First-principles data

* Tl₄ScIn₃S₈ (Cc): r2SCAN shear modulus G 9 GPa, elastic modulus 24 GPa
* wurtzite GaSb (P63mc): r²SCAN+rVV10 total magnetic moment per atom 0.00 μ_B/atom
* Pd₃S₂ (R32): r2SCAN total magnetic moment per atom 0.00 μ_B/atom
* Ca26CdC27Se9 (P3m1): B3LYP V/N 19.5 Å3/atom
* SrMgHf2O6 (P42/nmc): r2SCAN shear modulus G 106 GPa, elastic modulus 267 GPa
* Li₄MgZn₂S₅ (P-4m2), sulfur-site phosphorus (P_S): the study of a defect (r²SCAN, against HSE06's band edges) defect formation energy at mid-gap under the most favorable growth conditions 1.16 eV, acceptor-related emission peak energy 1.81 eV
* InGaO₃ (Pnma): r2SCAN enthalpy of formation -1.97 eV per atom
* (0 1 0) Co₂WN₃ surface (Cmc2₁): r2SCAN surface energy γ 1.22 J m⁻²
* cadmium(II) chloride (R-3m): evGW0 from r²SCAN evGW0 direct band gap 6.41 eV; vs experiment: band gap 6.4 eV (single crystal, near-normal-incidence reflectance)
* Sc₂ZrTe₄ (P2₁/m): PBEsol total magnetic moment per atom 0.00 μ_B/atom
* BaB2O4 (R-3), (01-15) surface: r2SCAN surface energy γ 0.37 J m⁻²
* nickel(II) chromite (P4₃2₁2): r²SCAN+U (remark: the magnetic order is undecided) total magnetic moment per atom 0.14 μ_B/atom; vs experiment: NiCr2O4 (phase not stated): saturation moment per atom 0.043 μB (saturation magnetisation at low temperature)